According to rMS-RPBEl, BeSe2 (Pnnm) (at 2 GPa) has a volume of 17.5 Å³/atom.
At the LDA level, ordered Ga0.8Al0.2As (I-4, tetragonal) ((001) in-plane biaxial strain of +1.5%) shows a volume of 22.5 Å³/atom.
At the GGA-PBEsol level, Ti4SiC3 (P63/mmc) shows a volume of 11.3 Å³/atom.
At the r²SCAN level, double perovskite Ba2CdWO6 shows a volume of 14.7 Å³/atom.
At the r²SCAN level, CaAuSb (P63mc, hexagonal) ((10-10) in-plane biaxial strain of +2.4%) shows a volume of 26.1 Å³/atom. Experimentally, unstrained CaAuSb (P63/mmc) has a volume of 23.85 Å³/atom (diffraction).
At the EAM (force field) level, Ti4Mo (I4/m, tetragonal) ([100] axis strained uniaxially by +1%) shows a volume of 17.3 Å³/atom.
According to GGA-PBEsol, K4Na2SbBi (P-6m2) has a volume of 37.5 Å³/atom.
According to HSE06, Ti4AlGeC2 (P-6m2, hexagonal) has a volume of 13.4 Å³/atom.
According to GGA-PBEsol, Na3LiS4 (Amm2) has a volume of 24.6 Å³/atom.
According to r²SCAN, Sc3IrZn2 (P4/mmm) has a volume of 17.9 Å³/atom.
At the r²SCAN level, Zr10MnW (P-1, triclinic) shows a volume of 21.4 Å³/atom.
At the HSE06 level, PbMoF6 (P312) (-3% uniaxial strain along [0001]) shows a volume of 17.7 Å³/atom.